Calculated properties

compound  symmetry  case  functional  remark  bulk modulus K [GPa]  lab value
silicon  -  -  revPBE  -  86  bulk modulus 98 GPa (diamond)
Ga<sub>3</sub>LuO<sub>6</sub>  R3  -  MACE-MPA-0+D3(BJ) (machine-learned potential)  -  182  -
phosphorus trioxide  Fd-3m  -  SevenNet-l3i5+D3(BJ) (machine-learned potential)  -  8  -
Al<sub>4</sub>AsP<sub>3</sub>  P-43m  -  MACE-MPA-0+D3(BJ) (machine-learned potential)  -  100  -
Ru<sub>4</sub>GeSi<sub>3</sub>  R3  -  PET-OMat-S (machine-learned potential)  -  187  -
4H-tin diselenide  P6<sub>3</sub>mc  -  PBE+D3(BJ)  -  34  -
Cs2TaCl6  Fm-3m  -  r2SCAN  -  13  -
Na6AsBi  P-6m2  -  PET-MAD-S 1.6 (machine-learned potential)  -  20  -
L10 iron palladium  P4/mmm  -  EAM (force field)  -  175  -
Fe  Fm-3m  -  PET-OMat-S (machine-learned potential)  -  108  Fe (bcc, Im-3m): bulk modulus 160 GPa
AuCu3-type YIn3  Pm-3m  -  PBEsol  -  63  -
SnTiSi<sub>2</sub>O<sub>8</sub>  Immm  -  PBEsol  -  248  -
B<sub>3</sub>BiAsSb  P3m1  -  PBE  -  93  -
L12 lanthanum tristannide  Pm-3m  -  PBE  -  54  bulk modulus 51.5 GPa (295 K, from elastic constants of the neutron phonon dispersion)
PZT 50/50  Pmm2  Pmm2 starting configuration  PBEsol+U  doubtful: the cell is unstable against strain in DFT  112  PbZr0.5Ti0.5O3 (alloy): bulk modulus 76 GPa (ceramic, sample possibly porous)
TiVC<sub>2</sub>  P4/mmm  -  PBE  -  277  -
chalcopyrite AGSe  I-42d  -  PBEsol  -  61  bulk modulus 59.8 GPa (chalcopyrite)
inverse perovskite AlSc<sub>3</sub>C  -  lattice parameters set to Sc<sub>3</sub>GaC values  PBE  -  109  -
zinc-blende cadmium sulphide  F-43m  -  r2SCAN  -  61  CdS (P63mc): bulk modulus 62 GPa
PtCo<sub>2</sub>Si<sub>6</sub>  P-3m1  -  PET-OMat-S (machine-learned potential)  -  146  -
MoTaN<sub>2</sub>  P-6m2  -  PET-OMat-S (machine-learned potential)  -  311  -
Mo<sub>2</sub>Ti  I4/mmm  -  EAM (force field)  -  201  -
Hf<sub>2</sub>PbBaO<sub>6</sub>  Pmm2  -  PBEsol  -  161  -
InCu<sub>2</sub>AlO<sub>4</sub>  P-3m1  -  r2SCAN+D3(BJ)  -  161  -